First-principles data

| Formula | Space group | Case | Functional | Remark | Result | measured |
|---|---|---|---|---|---|---|
| trigonal MgZn3O4 | P3m1, trigonal | - | SevenNet-0 (machine-learned potential) | - | V/N 12.4 A^3/atom | - |
| hexagonal YPb2 | P6/mmm, hexagonal | - | DFT (LDA) | doubtful | total DOS at the Fermi energy 0.592 states/eV per atom | - |
| TaCrAlC | P63mc | - | PET-OMat-S (machine-learned potential) | without LO-TO splitting | highest Γ-point phonon frequency 644 1/cm | - |
| AlSb | F-43m | - | DFT-PBEsol | - | calculated lowest direct band-gap energy E_dir 1.448 eV | smallest direct gap = 2.22 eV |
| TaNbCo4 | P-6m2 | no spin | LAK | - | density of states within about 0.4 eV of the Fermi energy 1.326 states/eV per atom | - |
| orthorhombic CoAl7 | Pmmm, orthorhombic | ε_biax = +1.5% in the (001) plane, all other strains zero | DFT (LDA) | - | density of states within about 0.2 eV of the Fermi energy 0.352 states/eV per atom; energy difference ΔE with respect to the unstrained lattice 5.028 meV atom⁻¹; ⟨σ∥⟩ (tension positive) 3.624 GPa | - |
| HfRh3 | Pm-3m | - | DFT-PBE | - | density of states within about 0.2 eV of the Fermi energy 0.900 states/eV per atom; ⟨vF⟩ 4.215 10⁵ m/s | - |
| hexagonal VMo2N3 | P-6m2, hexagonal | - | DFT (LDA) | - | density of states within about 0.2 eV of the Fermi energy 0.476 states/eV per atom | - |
| VCl3 | - | nanosheet, biaxial in-plane strain ε = +1.2% | BLYP | - | magnetic moment per atom 0.50 Bohr magnetons per atom | - |
| orthorhombic LaYCo10 | Pmmm, orthorhombic | - | DFT-PBE | - | unit-cell parameter a 3.940 Å; b 4.972 Å; lattice constant c 8.671 Å | - |
| cubic InN | - | ε_biax = -2.4% in the (001) plane, all other strains zero | DFT-PBE | without LO-TO splitting | highest Γ-point phonon frequency 477 1/cm | InN (F-43m): highest zone-centre phonon = 457 cm⁻¹ (film, Raman scattering) |
| Pb11Bi | Pmm2 | - | DFT-PBE | - | calculated bandgap 0.00 eV | - |
| trigonal TmNi2As2 | P3221, trigonal | - | DFT-PBE | - | E_f -0.58 eV per atom | - |
| trigonal HfNb3Al2C2 | P3m1, trigonal | - | MACE-MPA-0 (machine-learned potential) | - | V/N 15.3 A^3/atom | - |
| orthorhombic Sr2NiGe2O7 | P21212, orthorhombic | - | PBE+U | - | magnetic moment per atom 0.17 Bohr magnetons per atom | - |
| Al5GaP6 | P31m | - | GFN1-xTB (tight binding) | - | V/N 21.6 A^3/atom | - |